Computed values

Calculations on Pu2N2Se (P63/mmc) with r2SCAN yield a mean atomic volume of 18 Å3/atom. Calculations on Mn₂Ba₄S₄I₅ (C2, #5) with r²SCAN+rVV10 yield a mean atomic volume of 33 Å3/atom. Measurements on CrSb2 (Pnnm) find a volume of 22.59 Å³/atom (diffraction). With r2SCAN, we obtain for chromium diantimonide (CrSb₂) (P1̄, #2) a mean atomic volume of 25 Å3/atom. With r²SCAN+rVV10, we obtain for alpha-lithium iridate a mean atomic volume of 9 Å3/atom. Calculations on Co₃Sr₅F₁₉ (Cc, #9) with r²SCAN+U yield a mean atomic volume of 14 Å3/atom. Calculations on Ba6SeS4 (Cmcm) with r²SCAN+rVV10 yield a mean atomic volume of 35 Å3/atom. With r2SCAN, we obtain for AlMg₃La₄ (P4/mmm, #123) a mean atomic volume of 31 Å3/atom. Calculations on CoZr₃P₂ (P2₁/m, #11) with r2SCAN yield a mean atomic volume of 17 Å3/atom. Experiment gives HgCrF6 (R-3) a volume of 13.54 Å³/atom (diffraction). With r²SCAN+U, we obtain for HgCrF6 (P-1) a mean atomic volume of 14 Å3/atom. As measured, C30H15IN9 (P1) has a volume of 12.37 Å³/atom (298 K, diffraction). With r²SCAN+rVV10, we obtain for C₃₀H₁₅IN₉ (P1, #1) a mean atomic volume of 12 Å3/atom. With r2SCAN, we obtain for GaIrMg₂Ba (P4/mmm, #123) a mean atomic volume of 25 Å3/atom. With r2SCAN, we obtain for NiMoAsO (Pmmn, #59) a mean atomic volume of 12 Å3/atom. With r²SCAN+rVV10, we obtain for IrLa₆I₁₀ (P1̄, #2) a mean atomic volume of 42 Å3/atom. Calculations on AgCuLa₆ (I4/mmm, #139) with r2SCAN yield a mean atomic volume of 32 Å3/atom. When ZnFe2O4 (Fd-3m) is measured, the volume is 10.74 Å³/atom (diffraction). Calculations on spinel ZnFe2O4 (Fd-3m) with AM05 yield a mean atomic volume of 9 Å3/atom. Calculations on AgYSr₂ (P4mm, #99) with r2SCAN yield a mean atomic volume of 37 Å3/atom.